{"compound": "rhombohedral Ti₂Pd₃Au₃", "space_group": "R32", "method": "r2SCAN", "electric field gradient (EFG) Vzz at titanium nuclei [×10²¹ V/m²]": 0.20, "asymmetry parameter η of the Ti EFG tensor": 0.00, "unsigned quadrupole coupling constant (QCC) of Ti [MHz]": 1.17, "frequency of the uppermost Ti NQR line [MHz]": 0.251, "electric field gradient (EFG) Vzz at palladium nuclei [×10²¹ V/m²]": -6.30, "asymmetry parameter η of the Pd EFG tensor": 0.02}
{"compound": "monoclinic BaFe(PO₄)₂", "space_group": "C2/m", "method": "r2SCAN+U", "electric field gradient (EFG) Vzz at barium nuclei [×10²¹ V/m²]": -13.8, "asymmetry parameter η of the Ba EFG tensor": 0.26, "unsigned quadrupole coupling constant (QCC) of Ba [MHz]": 78.8, "frequency of the uppermost Ba NQR line [MHz]": 39.8, "electric field gradient (EFG) Vzz at iron nuclei [×10²¹ V/m²]": -3.09, "asymmetry parameter η of the Fe EFG tensor": 0.10}
{"compound": "orthorhombic Ca₃Ti₂O₇", "space_group": "Cmcm", "method": "r2SCAN", "electric field gradient (EFG) Vzz at titanium nuclei [×10²¹ V/m²]": -1.43, "asymmetry parameter η of the Ti EFG tensor": 0.97, "unsigned quadrupole coupling constant (QCC) of Ti [MHz]": 8.55, "frequency of the uppermost Ti NQR line [MHz]": 1.65}
{"compound": "monoclinic Rb₂CaBe₂Se₄", "space_group": "C2/m", "method": "r2SCAN+rVV10", "electric field gradient (EFG) Vzz at rubidium nuclei [×10²¹ V/m²]": -3.24, "asymmetry parameter η of the Rb EFG tensor": 0.19, "unsigned quadrupole coupling constant (QCC) of Rb [MHz]": 10.4, "frequency of the uppermost Rb NQR line [MHz]": 5.25, "electric field gradient (EFG) Vzz at calcium nuclei [×10²¹ V/m²]": 3.57, "asymmetry parameter η of the Ca EFG tensor": 0.18}
{"compound": "tetragonal Sc₂MgSiC", "space_group": "P4/mmm", "method": "r2SCAN", "electric field gradient (EFG) Vzz at scandium nuclei [×10²¹ V/m²]": -12.3, "asymmetry parameter η of the Sc EFG tensor": 0.09, "unsigned quadrupole coupling constant (QCC) of Sc [MHz]": 65.4, "frequency of the uppermost Sc NQR line [MHz]": 14.0, "electric field gradient (EFG) Vzz at magnesium nuclei [×10²¹ V/m²]": -5.09, "asymmetry parameter η of the Mg EFG tensor": 0.00}
{"compound": "quadruple perovskite PrCu₃Ru₄O₁₂", "method": "r2SCAN+U", "electric field gradient (EFG) Vzz at copper nuclei [×10²¹ V/m²]": -8.29, "asymmetry parameter η of the Cu EFG tensor": 0.29, "unsigned quadrupole coupling constant (QCC) of Cu [MHz]": 44.1, "frequency of the uppermost Cu NQR line [MHz]": 22.4, "electric field gradient (EFG) Vzz at ruthenium nuclei [×10²¹ V/m²]": -4.03, "asymmetry parameter η of the Ru EFG tensor": 0.95}
{"compound": "cubic Cs₂AgLuF₆", "space_group": "Fm3̄m", "method": "r2SCAN", "electric field gradient (EFG) Vzz at cesium nuclei [×10²¹ V/m²]": 0.00, "electric field gradient (EFG) Vzz at silver nuclei [×10²¹ V/m²]": 0.00, "electric field gradient (EFG) Vzz at lutetium nuclei [×10²¹ V/m²]": 0.00, "electric field gradient (EFG) Vzz at fluorine nuclei [×10²¹ V/m²]": 3.33, "asymmetry parameter η of the F EFG tensor": 0.00}
{"compound": "monoclinic C₁₆H₁₆BrNO₄", "space_group": "Cc", "method": "r2SCAN+rVV10", "electric field gradient (EFG) Vzz at nitrogen nuclei [×10²¹ V/m²]": -6.69, "asymmetry parameter η of the N EFG tensor": 0.44, "unsigned quadrupole coupling constant (QCC) of N [MHz]": 3.31, "frequency of the uppermost N NQR line [MHz]": 2.84, "electric field gradient (EFG) Vzz at bromine nuclei [×10²¹ V/m²]": 74.7, "asymmetry parameter η of the Br EFG tensor": 0.08}
{"compound": "brookite TiO₂", "space_group": "Pbca", "lab value": "TiO2 (I41/amd): quadrupole coupling 4.79 MHz (for Ti, for ⁴⁹Ti, at room temperature, by nuclear magnetic resonance, on a powder); TiO2 (P42/mnm): field gradient asymmetry 0.19 (for Ti, at room temperature, by nuclear magnetic resonance, on a powder)", "method": "r2SCAN", "electric field gradient (EFG) Vzz at titanium nuclei [×10²¹ V/m²]": -1.99, "asymmetry parameter η of the Ti EFG tensor": 0.92, "unsigned quadrupole coupling constant (QCC) of Ti [MHz]": 11.9, "frequency of the uppermost Ti NQR line [MHz]": 2.32}
{"compound": "SrCaCuAu", "space_group": "Amm2", "method": "r2SCAN", "electric field gradient (EFG) Vzz at strontium nuclei [×10²¹ V/m²]": -1.98, "asymmetry parameter η of the Sr EFG tensor": 0.95, "unsigned quadrupole coupling constant (QCC) of Sr [MHz]": 14.6, "frequency of the uppermost Sr NQR line [MHz]": 2.24, "electric field gradient (EFG) Vzz at calcium nuclei [×10²¹ V/m²]": -0.90, "asymmetry parameter η of the Ca EFG tensor": 0.23}
{"compound": "triclinic FeCo₇Ir₂", "space_group": "P1̄", "method": "r2SCAN", "electric field gradient (EFG) Vzz at iron nuclei [×10²¹ V/m²]": -2.57, "asymmetry parameter η of the Fe EFG tensor": 0.52}
{"compound": "monoclinic LaAg₂Sn₂", "space_group": "C2/m", "method": "r2SCAN", "electric field gradient (EFG) Vzz at lanthanum nuclei [×10²¹ V/m²]": 1.35, "asymmetry parameter η of the La EFG tensor": 0.12, "unsigned quadrupole coupling constant (QCC) of La [MHz]": 6.71, "frequency of the uppermost La NQR line [MHz]": 1.44}